Calculated properties

PdTi₄Te₈ (palladium titanium telluride) in No. 156 by r²SCAN -> bulk modulus B 37 GPa
CoSi3P3 in Cm, (010) surface, no spin by r²SCAN -> E_vac − EF 4.99 eV
Mg-Pd-Sn compound MgPd₂Sn in No. 225 by r²SCAN -> mean atomic volume 16.7 Å^3/atom
alpha-W₂C in No. 164 by r²SCAN -> density 16.82 g/cm3, decomposition energy ΔEd (compound minus competing phases) 184 meV/atom, cohesive energy (E_coh) 7.78 eV/atom, density of states at the Fermi level 0.45 per eV per atom [measured: density 17.34 g/cm³ (Mo2C type, x-ray); W2C (hexagonal): cohesive energy 8.44 eV per atom (atomization energy from thermochemical data at 298 K)]
Cu₂O (copper oxide) in No. 12 by r2SCAN+U+rVV10 -> shear modulus 10.9 GPa, elastic modulus (E) 30.9 GPa [measured: Cu2O (Pn-3m): shear modulus 10.3 GPa (single crystal, ultrasonic), Young's modulus 30.12 GPa]
Co₂Ni₅Si (cobalt nickel silicide) in No. 123 by r²SCAN -> shear modulus 100 GPa, elastic modulus (E) 262 GPa
CsNaLi6Si8O20 in C2/m by r2SCAN+rVV10 -> density 2.64 g/cm3, decomposition energy ΔEd (compound minus competing phases) 31 meV/atom, cohesive energy (E_coh) 5.79 eV/atom
Pb4TeBr6 in Imm2 by G0W0 from r2SCAN (with r2SCAN's spin-orbit coupling added) -> calculated G0W0+SOC direct band gap 2.04 eV, calculated offset of the smallest direct gap above the band gap in G0W0 with SOC 0.15 eV
MnCo2Ir5 in Amm2 by r²SCAN -> mean atomic volume 13.4 Å^3/atom
Sr₆Mg₂Sb₂Te₅ in No. 166 by HSE06 -> calculated band gap Eg 1.78 eV
CaScInTeSe₆ in No. 5 by r2SCAN+rVV10 -> bulk modulus B 37 GPa
BaSr7Cu4(NO4)(AsO4)7 in Pm by r2SCAN+U -> largest atomic magnetic moment 0.71 μB, μ0M 0.00 T, lowest energy among non-FM spin configurations, referenced to FM -10 meV per magnetic atom
AlHfTaO6 in P42nm by r²SCAN -> shear modulus 123 GPa, elastic modulus (E) 313 GPa
Rh₂ZnTe (rhodium zinc telluride) in No. 139 by r²SCAN -> mean atomic volume 19.2 Å^3/atom
Sr₂Ca₃F₁₀ (strontium calcium fluoride) in No. 166, ion: Mn2+ by r2SCAN+U, scaled to measurement -> r²SCAN+U emission energy Eem of Mn²⁺ 2.43 eV
Ir-Ga compound IrGa in No. 198, (110) surface by r²SCAN -> surface energy γ 1.86 J m-2